Simulation summary

Within DFT (PBEsol), tetragonal Al3As2Sb (No. 119) is found to have a transverse speed of sound in a polycrystal of 2.997 km/s and an elastic Debye temperature of 340.2 K.

Within DFT (r2SCAN), orthorhombic Cu3AgNi (No. 44) (+1.5% equibiaxial strain in (001)) is found to have a lowest optical phonon at the zone centre (negative if imaginary) of 102.4 cm⁻¹.

tetragonal Al2Ag4La (No. 139) was studied in DFT (PBEsol) (remark: without LO-TO splitting), where its top optical phonon equals 354 cm⁻¹.

trigonal PbCaSeO6 (No. 149) was studied in DFT (PBEsol) (remark: without LO-TO splitting), where its top optical phonon equals 649 cm⁻¹.

TiMoSSe3 (P3m1) (+0.8% biaxial strain in the (0001) plane) was studied in rVV10 (remark: without LO-TO splitting), where its top optical phonon equals 352 cm⁻¹.

SiS2 (Pna21) (-0.75% biaxial strain in the (001) plane) was studied in hybrid DFT (HSE06), where its volume equals 22 Å³ per atom. Experimentally, unstrained SiS2 (I-42d) has a volume of 21.34 Å³/atom (diffraction).

Within DFT (PBEsol), rhombohedral Li2NaSbBr6 (No. 148) is found to have a static permittivity of 11.

cubic PdBaF6 (No. 225) was studied in hybrid DFT (HSE06), where its elastic constant C44 equals 4.94 GPa and its Poisson's ratio (Hill average) equals 0.345.

monoclinic ZnZr2N (No. 12) was studied in hybrid DFT (HSE06), where its density of states within about 0.4 eV of the Fermi level equals 0.363 states/eV per atom and its highest zone-centre vibration of the computed cell equals 529.6 cm⁻¹.

Within DFT (PBEsol), hexagonal AlCr2B (No. 194) (uniaxial strain ε = +0.8% along [11-20]) is found to have a density of states within about 0.2 eV of the Fermi level of 0.878 states/eV per atom, an energy relative to the unstrained cell of 0.530 meV/atom and a uniaxial stress, positive in tension of 1.993 GPa.

cubic Nb3AsN (No. 221) was studied in rMS-RPBEl, where its energy of formation equals -0.5 eV per atom.

rhombohedral ordered In0.4Al0.6P0.4Sb0.6 (No. 160) (under 0.5 GPa pressure) was studied in DFT (PBEsol), where its volume equals 27 Å³ per atom.

tetragonal ScBaP (No. 129) was studied in HISS, where its volume equals 32 Å³ per atom.

Within DFT (LDA), tetragonal ScKO2 (No. 129) is found to have an energy of formation of -3.0 eV per atom.

Within DFT (r2SCAN), GaAlAsBi (P3m1) is found to have a volume of 27 Å³ per atom.

Within DFT (r2SCAN), cubic GaCuPdIr (No. 216) (under 2.5 GPa pressure) is found to have a theoretical band gap of 0.0 eV.